DFT results

crystal; space group; system; theory; remark; result; experimental value
Ge4Lu2MnNi3; #21; -; SevenNet-0 (machine-learned potential); -; E_form -0.61 eV/atom; -
CaCu4In; #216; -0.75% [001] uniaxial strain; r²SCAN; -; "volumetric mass density 7.341 g/cm³; mean NN distance 2.665 Å; minimum first-shell distance around Cu 2.517 Å; maximum first-shell bond length around copper 2.557 Å; mean transverse strain ε_trans 0.253 %"; -
InLaLi4; #65; -; r²SCAN+SOC; -; mean density of states in a window of roughly ±0.2 eV centred on E_F 0.553 states/eV per atom; -
TaCoCu4; F-43m; -; HSE; doubtful: a missing or small moment may come from starting with too little spin, or none; E_form 0.29 eV/atom; -
CdNaPTe4; #82; -; mBJ; -; harmonic average of the effective mass of holes over crystal directions 1.301 m0; -
ClHPbSe; #12; (001)-plane biaxial strain: -1.5%; r²SCAN+rVV10; -; frequency of the lowest Γ-point optical mode (negative values denote imaginary frequencies) 30.85 cm⁻¹; -
BiLaO2Se; #11; -; GGA-PBEsol; -; "frequency of the lowest Γ-point optical mode (negative values denote imaginary frequencies) 65.54 cm⁻¹; average ε_∞ 7.405; orientationally averaged refractive index in the long-wavelength limit 2.721"; -
F6LiRu; #149; (11-20)-plane biaxial strain: +1%; HSE; -; "largest on-site spin moment 1.893 Bohr magnetons; E_strained − E_unstrained 0.454 meV atom⁻¹; average in-plane normal stress (+ tensile, − compressive) 0.572 GPa"; -
AlFe4Si2V; #166; -; r²SCAN+rVV10; -; E_form -0.38 eV/atom; -
PtYZr; #129; -; GGA-PBEsol; -; E_form -0.80 eV/atom; -
AuBiCaSr; #216; -; WC; doubtful: the gap is so narrow that the bands may be inverted; electron effective mass 0.42 m0; -
Ga2MgN4Si; #121; -; GGA-PBEsol; -; theoretical band gap E_g 2.78 eV; -
AlGa2In3N6; #156; -; GGA-PBEsol; doubtful: the gap is so narrow that the bands may be inverted; electron effective mass 0.07 m0; -
AgAsCsK; #40; -; r²SCAN; -; "average ε_∞ 6.155; orientationally averaged refractive index in the long-wavelength limit 2.481"; -
dehydroxylated pyrophyllite (Al2Si4O11); P-1; +1.5% uniaxial strain along [010], other dimensions held; HSE06+D3(BJ); -; frequency of the lowest Γ-point optical mode (negative values denote imaginary frequencies) 92.87 cm⁻¹; -
Fe2O9PbSr3; #164; -; r²SCAN; -; "mean density of states in a window of roughly ±0.4 eV centred on E_F 0.090 states/eV per atom; electron spin polarization in an energy window around E_F 87.28 %; largest on-site spin moment 3.342 Bohr magnetons"; -
ordered BaZn0.5Cd1.5O3; #5; -; r²SCAN; -; "volumetric mass density 6.953 g/cm³; mean NN distance 2.233 Å; unit cell dimension a 5.772 Å; b-axis lattice constant 11.38 Å; c 5.779 Å; cell angle beta (conventional cell) 103.4 deg"; -
L10 FeNi; -; (110)-plane biaxial strain: +1.5%; SevenNet-l3i5 (machine-learned potential); without LO-TO splitting; highest Γ-point phonon frequency 226 cm⁻¹; -
C3CrTiW; #156; -; SevenNet-l3i5 (machine-learned potential); -; "elastic stiffness coefficient c11 424.4 GPa; elastic stiffness coefficient c12 266.5 GPa; elastic stiffness coefficient c13 274.9 GPa; elastic stiffness coefficient c33 486.2 GPa; elastic stiffness coefficient c44 -647.8 GPa"; -
Ca2LaNiSr; #123; (100)-plane biaxial strain: -0.75%; SevenNet-l3i5 (machine-learned potential); without LO-TO splitting; highest Γ-point phonon frequency 189 cm⁻¹; -
BaBiO6SrTa; #8; -; MACE-MPA-0 (machine-learned potential); -; ω_max(Γ) of the simulation cell 713.6 cm⁻¹; -
CO2; #136; at 6 GPa; LDA; without LO-TO splitting; highest Γ-point phonon frequency 2400 cm⁻¹; CO2 (alpha-CO2 (cubic), Pa-3): highest zone-centre phonon 2344 cm⁻¹ (film, 65 K, infrared transmission spectroscopy)
AsIn2O8V; #38; -; DD-RSH-CAM; -; theoretical band gap E_g 5.61 eV; -
Sc3Pd2Ni; P4/mmm; -; HSE03; -; mean density of states in a window of roughly ±0.2 eV centred on E_F 0.525 states/eV per atom; -